rhombohedral In2Al5P3As4 (No. 160) by AM05 → calculated largest energy gap near the Fermi level 1.240 eV, calculated ε(lowest unoccupied) − ε(highest occupied) 1.240 eV
rhombohedral CdCN2 (No. 166), Ni-for-Cd substitution, substituted fraction x = 1/8 by HSEsol → calculated largest energy gap near the Fermi level 3.221 eV, calculated ε(lowest unoccupied) − ε(highest occupied) 3.221 eV, total magnetic moment per cell 2 μB, maximum local spin moment 1.696 μB
monoclinic Rb19BaCu4Sb8 (No. 8) by HSE12 (remark: doubtful: the moment doesn't fit the electron count, so bands are partly filled on this k-mesh) → calculated largest energy gap near the Fermi level 1.339 eV, calculated ε(lowest unoccupied) − ε(highest occupied) 0.000 eV, maximum local spin moment 0.119 μB
cubic perovskite CsSrF3 by RS-DDH → calculated largest energy gap near the Fermi level 11.00 eV, calculated ε(lowest unoccupied) − ε(highest occupied) 11.00 eV
ScGeSb3Te7 (P3m1) by SCAN0 → calculated largest energy gap near the Fermi level 1.217 eV, calculated ε(lowest unoccupied) − ε(highest occupied) 1.217 eV
SrCdSbBr (R-3m), neutral H interstitial, 32-atom cell by HSE06+D3(BJ) → calculated largest energy gap near the Fermi level 0.714 eV, calculated ε(lowest unoccupied) − ε(highest occupied) 0.714 eV, total magnetic moment per cell 1 μB, maximum local spin moment 0.233 μB
trigonal Al2Se3 (No. 156), neutral H interstitial defect, 45 atoms per supercell by PBEsol+D3 → calculated largest energy gap near the Fermi level 1.471 eV, calculated ε(lowest unoccupied) − ε(highest occupied) 0.000 eV [observed: undoped Al2Se3 (wurtzite, P63mc): band gap = 3.1 eV (298 K)]
InGaPAs (P-4m2), Se substituting for P (next to 4 In), 1 in 8 by PBEsol+D3(BJ) → calculated largest energy gap near the Fermi level 0.311 eV, calculated ε(lowest unoccupied) − ε(highest occupied) 0.000 eV
Y3Sc2AlPN5 (P1), middle pair by r²SCANh → calculated largest energy gap near the Fermi level 1.014 eV, calculated ε(lowest unoccupied) − ε(highest occupied) 1.014 eV
HfZrSn2S8 (C2/m) by r2SCAN meta-GGA → calculated largest energy gap near the Fermi level 0.695 eV, calculated ε(lowest unoccupied) − ε(highest occupied) 0.695 eV
gamma-InSe (R3m) by r2SCAN meta-GGA → calculated largest energy gap near the Fermi level 0.834 eV, calculated ε(lowest unoccupied) − ε(highest occupied) 0.834 eV [observed: band gap = 1.29 eV (γ)]
La2OSe2 (Ibam), Sb substituting for Se, 1 in 12 by r²SCANh → calculated largest energy gap near the Fermi level 1.044 eV, calculated ε(lowest unoccupied) − ε(highest occupied) 1.044 eV, total magnetic moment per cell 1 μB, maximum local spin moment 0.414 μB
orthorhombic Be3ZnS2Se2 (No. 35), neutral Zn interstitial, 32 atoms per supercell by evGW0@r²SCAN → calculated largest energy gap near the Fermi level 2.273 eV, calculated ε(lowest unoccupied) − ε(highest occupied) 2.273 eV
trigonal Hf3Zr2S6Se4 (No. 156), La-for-Zr substitution (next to 6 S), substituted fraction x = 1/6 by HSE06+D3(BJ) → calculated largest energy gap near the Fermi level 1.012 eV, calculated ε(lowest unoccupied) − ε(highest occupied) 0.000 eV
monoclinic Mg2Sn2GeO8 (No. 12), Si-for-Sn substitution, substituted fraction x = 1/4 by HSE06 hybrid DFT → calculated largest energy gap near the Fermi level 4.458 eV, calculated ε(lowest unoccupied) − ε(highest occupied) 4.458 eV
rock salt GaN (No. 225), Cr-for-Ga substitution, substituted fraction x = 1/27 by HSE06 hybrid DFT → calculated largest energy gap near the Fermi level 2.122 eV, calculated ε(lowest unoccupied) − ε(highest occupied) 2.122 eV, total magnetic moment per cell 3 μB, maximum local spin moment 2.693 μB [observed: undoped GaN (hexagonal): band gap = 3.4 eV (298 K, direct, approximate)]
cubic Cs2RbFeF6 (No. 225), neutral vacancy on the F sublattice, 30 atoms per supercell by DFT (PBEsol) → calculated largest energy gap near the Fermi level 1.519 eV, calculated ε(lowest unoccupied) − ε(highest occupied) 0.000 eV
chalcopyrite CuGaTe2 (I-42d), Ag substituting for Cu, 10% Ag by GW (G0W0@PBE) → calculated largest energy gap near the Fermi level 0.860 eV, calculated ε(lowest unoccupied) − ε(highest occupied) 0.860 eV [observed: undoped CuGaTe2 (I-42d): band gap = 1.24 eV (at about 300 K)]
rhombohedral Lu2C3N6 (No. 167), Sc-for-Lu substitution, substituted fraction x = 1/8 by HSE06 hybrid DFT → calculated largest energy gap near the Fermi level 5.140 eV, calculated ε(lowest unoccupied) − ε(highest occupied) 5.140 eV
orthorhombic Cd2Hg2STe3 (No. 25), neutral Cu interstitial defect, 32 atoms per supercell by HSE06 hybrid DFT → calculated largest energy gap near the Fermi level 0.456 eV, calculated ε(lowest unoccupied) − ε(highest occupied) 0.000 eV
Ag2Ga2S3Te (C2), As substituting for S (site 1 of 2), 1 in 12 by DD-r²SCANH (remark: doubtful) → calculated largest energy gap near the Fermi level 0.908 eV, total magnetic moment per cell 1 μB
Sn3Ge5Se2Te6 (Cm), Sb substituting for Te (site 1 of 6), 1 in 18 by HSE06 hybrid DFT → calculated largest energy gap near the Fermi level 0.244 eV, calculated ε(lowest unoccupied) − ε(highest occupied) 0.000 eV
scheelite-type SrMoO4 (I41/a), Re substituting for Sr, 1 in 4 by DD-RSH-CAM (remark: doubtful) → calculated largest energy gap near the Fermi level 3.475 eV
trigonal ZrI3 (No. 162), neutral vacancy on the I sublattice, 24 atoms per supercell by DFT-LDA → calculated largest energy gap near the Fermi level 0.610 eV, calculated ε(lowest unoccupied) − ε(highest occupied) 0.000 eV